| Compound | Space group | Case | experiment | Functional | Result |
|---|---|---|---|---|---|
| cinnabar HgTe | - | Ca_Hg defect, doped with 8.33% calcium | undoped HgTe (F-43m): band gap = 0 eV (a semimetal, at an unstated temperature) | HSE06 | calculated widest gap near the Fermi level 1.218 eV; calculated gap between filled and empty levels 1.218 eV |
| double perovskite Cs2NaBiF6 | - | neutral H_i defect, 30-site supercell | - | r2SCAN | calculated widest gap near the Fermi level 3.335 eV; calculated gap between filled and empty levels 1.243 eV |
| Mg2Cd3S4Te | I-4m2 | - | - | DD-r²SCANH | calculated widest gap near the Fermi level 2.352 eV; calculated gap between filled and empty levels 2.352 eV |
| Ag3TeSe3Br | R3m, rhombohedral | P_Se defect, 1 out of 12 | - | HSEsol | calculated widest gap near the Fermi level 0.708 eV; calculated gap between filled and empty levels 0.708 eV; net spin moment of the cell 1 μB; largest spin moment on one atom 0.358 μB |